DFT results

ordered Li2MgSi0.5Sn0.5 (Cmm2, orthorhombic), uniaxial strain ∥ [001]: +2% / MACE-MPA-0 (machine-learned potential) / volume 17.7 Å³ per atom
RuCoIrPtSi8 (Pmm2) / r²SCAN / volume 14.5 Å³ per atom
Co2PtAl2 (I4/mmm, tetragonal) / GGA-PBE / volume 12.8 Å³ per atom
ordered Ba0.5Sr0.5Hf0.5Ti0.5O3 (P4/nmm, tetragonal) / LDA / calculated smallest direct gap 1.757 eV
rutile titania (P42/mnm, tetragonal), under biaxial strain of +0.75% in the (100) plane / LDA / energy relative to the unstrained cell 1.073 meV/atom / mean in-plane stress, positive in tension 2.361 GPa
Na2LaNdO4 (I-4m2, tetragonal), uniaxial strain ∥ [110]: +2% / GGA-PBEsol / lattice constant a 4.770 Å / lattice constant c 10.93 Å / density 5.249 g/cm³ / mean distance to the nearest neighbour 2.384 Å / shortest distance from O to its first shell of neighbours 2.342 Å / longest distance from O to its first shell of neighbours 2.423 Å
LiAlO2 (R-3m) / PET-OMat-S (machine-learned potential) / volume 10.0 Å³ per atom; vs measured: LiAlO2 (P41212): volume 10.43 Å³/atom (345 K, diffraction)
ZrGa2-type TiAl2, uniaxial strain ∥ [010]: +2% / GGA-PBEsol / density of states within about 0.2 eV of the Fermi level 0.458 states/eV per atom
BeHgS2 (R3m, rhombohedral) / GGA-PBE / formation energy -0.43 eV per atom
MnPtP (P-62m, hexagonal) / GGA-PBE / density 10.86 g/cm³ / mean distance to the nearest neighbour 2.375 Å / lattice constant a 6.321 Å / lattice constant c 3.725 Å / mean distance from the Pt site to its 4 nearest neighbours 2.430 Å
Y3LuO6 (R3, rhombohedral), using the Y3ScO6 cell parameters / GGA-PBE / mean distance to the nearest neighbour 2.191 Å / mean distance from the Lu site to its 6 nearest neighbours 2.235 Å
Li3V2FeO6 (P-1, triclinic) / PBE+U / magnetic moment 0.00 μB per atom